DFT results

| crystal | space group | expt. | method | result |
|---|---|---|---|---|
| AgNaH2S2 | P3m1 | - | r²SCAN | formation enthalpy -0.42 eV/atom |
| perovskite CaRbH3 | - | volume = 18.80 Å³/atom (diffraction) | r²SCAN | mean atomic volume 18.4 A^3/atom |
| Y2SbO2 | I4/mmm | - | r2SCAN+rVV10 | mean atomic volume 19.4 A^3/atom |
| Nb2TiON4 | Cmc2_1 | - | r²SCAN | formation enthalpy -1.57 eV/atom |
| RaAg2 | I41/amd | - | anisotropic Eliashberg theory in PBEsol | superconducting critical temperature Tc (anisotropic Migdal–Eliashberg) 0.0 K |
| Al2CaS4 | I-4 | - | PBEsol | formation enthalpy -1.38 eV/atom |
| HfTiO | P3m1 | - | PBEsol | ρel-ph (T = 300 K, lowest-resistivity direction) 13.37 μΩ·cm; electrical resistivity anisotropy ratio (max/min) 2.55; electron-phonon resistivity at 77 K in the Ziman approximation 2.15 μΩ·cm; phonon-limited TCR at room temperature 0.41 % per K; τ_Drude(300 K) 14.2 fs; unscreened plasma energy ħω_p calculated with the PBEsol functional 3.92 eV |
| Ru2ThP2 | I4/mmm | - | r²SCAN | mean atomic volume 17.0 A^3/atom |